DFT results

LaCuZnGa2 (I-4m2) by AM05 -> V/N 18.3 A^3/atom
VFeP (P63/mmc, hexagonal) by PET-OMat-S (machine-learned potential) -> V/N 11.3 A^3/atom
SrCaPd2Si2 (P4mm, tetragonal) by r²SCAN -> V/N 21.7 A^3/atom
chalcopyrite InGaAs2 by SCAN+rVV10 -> V/N 25.1 A^3/atom
PtSb2 (platinum diantimonide) (Pnnm, orthorhombic) by r²SCAN -> V/N 23.8 A^3/atom; vs expt.: PtSb2 (Pa-3): volume 22.28 Å³/atom (diffraction)
BaIn2O4 (Fd-3m, cubic), under 1.5 GPa pressure by GGA-PBEsol -> V/N 15.8 A^3/atom; vs expt.: BaIn2O4 (P21/c) at ambient pressure: volume 14.68 Å³/atom (diffraction)
Cd2SeTe (R3m, rhombohedral), +1% [0001] uniaxial strain by bond-order (force field) -> V/N 30.8 A^3/atom
TiHfV2N4 (P3m1, trigonal) by r²SCAN -> V/N 11.3 A^3/atom